Calculated properties

compound  symmetry  system  theory  remark  result  observed
ZrRuCoMg  F4̄3m, No. 216  -  MACE-MPA-0 (machine-learned potential)  -  lowest ω_opt(Γ) (< 0 if imaginary) 172.9 cm-1  -
Zr2VS2Se4  P3m1  -  mBEEF  doubtful: it includes the strain energy of another functional's geometry  enthalpy of formation -1.25 eV atom⁻¹  -
Fe3N2  R-3c  -  SevenNet-0 (machine-learned potential)  -  lowest ω_opt(Γ) (< 0 if imaginary) 58.57 cm-1  -
Zn₂SbMn₃O₈  R3̄m, No. 166  -  optPBE-vdW  not the ground state  mean atomic volume 12.0 Å³ per atom  -
LiOsCl6  R-3  -  WC  -  computed band gap 0.00 eV  -
RbMgSb  P4/nmm, No. 129  -  rSCAN  -  mean atomic volume 34.1 Å³ per atom  -
Nb3Ru5Ni4  Pmmm  -3% biaxial strain in the (100) plane  DFT (r2SCAN)  -  D(E) averaged from about 0.4 eV below to about 0.4 eV above EF 0.773 states/eV per atom; strain energy 31.41 meV per atom; mean in-plane stress (negative in compression) -13.14 GPa  -
Mg₂LaTaO₆  R3̄, No. 148  -  AM05  -  computed min. direct gap 4.365 eV  -
La2GaTe  P4/mmm  -  PET-MAD-S 1.6 (machine-learned potential)  -  mean atomic volume 32.7 Å³ per atom  -
Pb₃Zn₂S₄Se  R3m, No. 160  -  DFT-PBEsol  -  mean atomic volume 22.1 Å³ per atom  -
HgBrI  Cmc2₁, No. 36  2 GPa  SG4  -  computed min. direct gap 1.877 eV  HgBrI (alloy, Cmc21) at ambient pressure: band gap 2.7 eV (approximate absorption edge from UV-vis diffuse reflectance)
CrPt₉Cu₂  P4/mmm, No. 123  -  DFT-PBEsol  -  D(E) averaged from about 0.4 eV below to about 0.4 eV above EF 1.025 states/eV per atom; electron spin polarization in an energy window around EF 15.37 %; highest spin moment of any atom 2.330 μB  -
KScSSe  R3m  -  hybrid DFT (HSE06)  -  computed min. direct gap 3.327 eV; arithmetic mean of the Voigt and Reuss shear moduli 30.83 GPa; Young's modulus (Voigt–Reuss–Hill average) 76.21 GPa; elastic tensor component C11 96.29 GPa; elastic tensor component C12 26.86 GPa; elastic tensor component C13 25.15 GPa  -
Cu₂GaVS₄  I4̄, No. 82  -  DFT-PBEsol  -  magnetization M 0.25 μB/atom  -
KScIn₂Br₆  R3, No. 146  R3 chemical order, 80% hetero-pairs  DFT (r2SCAN)  -  mean atomic volume 35.7 Å³ per atom  -
RuGaCl₆  R3̄, No. 148  +3% equibiaxial strain in (0001)  DFT-PBEsol  -  magnetization M 0.12 μB/atom  -
Pd₂AuCuSn₄  P3̄m1, No. 164  -  r²SCAN+rVV10  -  mean atomic volume 20.0 Å³ per atom  -
Cs2LiMnI6  P-3m1  -  BEEF-vdW  -  enthalpy of formation -1.26 eV atom⁻¹  -
LiAg₂BiSe₄  I4̄, No. 82  -  DFT (r2SCAN)  -  mean atomic volume 27.4 Å³ per atom  -
NbWMo  C2/m  at 8 GPa  DFT-PBEsol  -  computed band gap 0.00 eV  -
Mn2FeGe  P4/mmm  -  MACE-MPA-0 (machine-learned potential)  -  lowest ω_opt(Γ) (< 0 if imaginary) 127.8 cm-1  -
Mn₂NiGe  P4/mmm, No. 123  -  DFT (LDA)  -  lowest ω_opt(Γ) (< 0 if imaginary) 163.0 cm-1  -
TaTcIrAl  P4/nmm  -  hybrid DFT (HSE06)  doubtful: it includes the strain energy of another functional's geometry  E − E(F4̄3m ordering) 62.27 meV per atom  -
Te₂O₂SeS  Pm, No. 6  +2% equibiaxial strain in (001)  rev-vdW-DF2  doubtful: it relaxed to a cell whose proportions differ from the given one's by over 8%  onset of the high-absorption region (α ≥ 10/μm) 1.743 eV; 589 nm reflectivity 46.22 %; 589 nm refractive index 4.868; optical constant k at λ = 589 nm 1.333; 193 nm refractive index 1.022; optical constant k at λ = 193 nm 1.373  -